First-principles data

Task: estimate the DFT (LDA) result for Zn$_2$CaRb$_2$S$_4$ (space group C2/m) (remark: doubtful: it includes the strain energy of another functional's geometry).
Answer: formation energy -1.37 eV/atom

Q: What does r2SCAN+D3(BJ) give for CdPI (space group Cmcm)?
A: The formation energy is -0.43 eV/atom.

Q: What does SOGGA11 give for GaNi$_3$ (space group I4/mmm) (-1.5% uniaxial strain along [110])?
A: The calculated band gap is 0.00 eV.
When unstrained GaNi3 (Cu3Au type, Pm-3m) is measured, the band gap is 0 eV (a metal, no gap).

Q: What does MACE-MPA-0 (machine-learned potential) give for PbInIO$_6$ (space group P312)?
A: The lowest optical phonon at the zone centre (negative if imaginary) is 67.80 cm⁻¹.

Q: What does MACE-MPA-0 (machine-learned potential) give for Sc$_2$Te$_2$Se (space group Immm)?
A: The formation energy is -1.36 eV/atom.

Q: What does DFT (r2SCAN) give for Ti2WP2 (space group P4/mbm) (on the lattice of Ti2WB2)?
A: The elastic constant C33 is 555.4 GPa, the elastic constant C44 is 256.5 GPa, the Poisson's ratio (Hill average) is 0.287, the longitudinal speed of sound in a polycrystal is 8.506 km/s, the transverse speed of sound in a polycrystal is 4.645 km/s and the elastic Debye temperature is 683.6 K.

Task: estimate the DFT (LDA) result for Cu3Au-type Pt$_3$V (remark: doubtful).
Answer: magnetic moment 0.31 μB/atom
Experiment gives it a saturation moment per atom of 0.025 μB (4.2 K, high-field magnetization to 150 kOe).

Q: What does r2SCAN+SOC give for In$_4$Pt$_3$Pd (space group Im-3m) (+1.5% uniaxial strain along [110])?
A: The calculated band gap is 0.00 eV.

Q: What does rVV10 give for C3H20Cl2N2O5Pt (space group P-1) (at 1 GPa)?
A: The lowest optical phonon at the zone centre (negative if imaginary) is -138.3 cm⁻¹.

Task: estimate the hybrid DFT (HSE06) result for Li3LaAs2 (space group P-3m1).
Answer: calculated band gap 0.87 eV

Q: What does GLLB-SC give for CsGeTaS$_5$ (space group P-1)?
A: The calculated band gap is 2.02 eV.
Experimentally, CsGeTaS5 (triclinic) has a band gap of 1.99 eV.

Q: What does BEEF-vdW give for PbPdBr$_6$ (space group R-3m)?
A: The volume is 36.7 Å³/atom.

Q: What does WC give for GaBN$_2$ (space group P3m1) (-2% biaxial strain in the (0001) plane)?
A: The hole mass (harmonic mean over directions) is 0.723 m_e.

Task: estimate the DFT (r2SCAN) result for BiNb$_2$S$_6$ (space group C2/m).
Answer: density 4.592 g/cm³, mean distance to the nearest neighbour 2.453 Å, lattice constant a 11.61 Å, lattice constant b 4.826 Å, lattice constant c 8.427 Å and β of the conventional cell 115.9 °

Task: estimate the MACE-MPA-0 (machine-learned potential) result for MoCs$_4$S$_4$ (space group P-43m).
Answer: longitudinal speed of sound in a polycrystal 2.607 km/s, transverse speed of sound in a polycrystal 1.525 km/s and elastic Debye temperature 147.2 K

Q: What does r2SCAN+D3(BJ) give for C5H9NO6S (space group P-1) (remark: doubtful)?
A: The electron effective mass is 4.33 m_e.

Task: estimate the DFT-PBEsol result for Zr$_2$PbBa$_2$O$_7$ (space group I4/mmm) (at 10 GPa).
Answer: electron effective mass 0.53 m_e

Q: What does DFT (r2SCAN) give for SnCuPd$_2$ (space group P4/mmm) (at 4 GPa) (remark: without LO-TO splitting)?
A: The highest zone-center phonon is 213 cm-1.

Task: estimate the DFT (LDA) result for HfNbS3Te (space group P3m1) (remark: doubtful).
Answer: density of states within about 0.2 eV of the Fermi level 0.565 states/eV per atom

Task: estimate the revTPSS result for RuTa$_2$ (space group P-3m1) (remark: doubtful: it includes the strain energy of another functional's geometry).
Answer: formation energy -0.28 eV/atom

Task: estimate the DFT (r2SCAN) result for BePb$_3$SSe$_3$ (space group Cm).
Answer: bulk modulus 27 GPa

Task: estimate the MACE-MPA-0 (machine-learned potential) result for SnGa$_4$Ca$_5$ (space group P4/mmm).
Answer: volume 25.4 Å³/atom

Task: estimate the hybrid DFT (HSE06) result for Ti$_2$SrBaO$_6$ (space group R3m) (remark: doubtful: it includes the strain energy of another functional's geometry).
Answer: formation energy -3.29 eV/atom

Q: What does DFT (r2SCAN) give for Sc$_4$Ba$_3$O$_9$ (space group R-3) (-3% biaxial strain in the (0001) plane)?
A: The volume is 13.8 Å³/atom.

Q: What does DFT-PBEsol give for Zn$_3$Mg$_4$O$_7$ (space group R-3m) (R-3m order with 29% unlike pairs)?
A: The energy relative to the R-3m order with 14% unlike pairs is -1.427 meV/atom.

Task: estimate the DFT (r2SCAN) result for Ni$_4$Co$_5$ (space group I4/mmm).
Answer: magnetic moment 1.31 μB/atom

Task: estimate the hybrid DFT (HSE06) result for AgLa$_4$S$_7$ (space group C2/m) (+2.4% biaxial strain in the (010) plane, other dimensions held) (remark: doubtful: a missing or small moment may come from starting with too little spin, or none).
Answer: calculated band gap 0.00 eV

Q: What does HSE06+D3 give for CdI2-type SiS$_2$ (at 4 GPa)?
A: The calculated smallest direct gap is 2.903 eV and the hole mass (harmonic mean over directions) is 0.524 m_e.

Q: What does vdW-DF2 give for tetragonal MoSrO$_4$ (at 12 GPa)?
A: The volume is 13.7 Å³/atom.
In experiments on MoSrO4 (I41/a) at ambient pressure, the volume is 14.71 Å³/atom (diffraction).

Q: What does optB88-vdW give for delta-TaN?
A: The density of states within about 0.2 eV of the Fermi level is 0.415 states/eV per atom, the mean Fermi velocity is 9.680 10⁵ m/s, the shear modulus (Hill average) is 114.3 GPa, the Young's modulus (Hill average) is 307.6 GPa, the elastic constant C11 is 713.5 GPa and the elastic constant C12 is 138.8 GPa.
In the lab, TaN (hexagonal) shows a Young's modulus of 590 GPa.

Q: What does hybrid DFT (HSE06) give for W$_7$Ta (space group Cmmm)?
A: The bulk modulus is 317 GPa.

Q: What does DFT (r2SCAN) give for Cs5AgO2Te (space group P4/mmm)?
A: The elastic constant C33 is 37.35 GPa, the elastic constant C44 is 5.55 GPa, the Poisson's ratio (Hill average) is 0.324, the longitudinal speed of sound in a polycrystal is 2.610 km/s, the transverse speed of sound in a polycrystal is 1.331 km/s and the elastic Debye temperature is 130.4 K.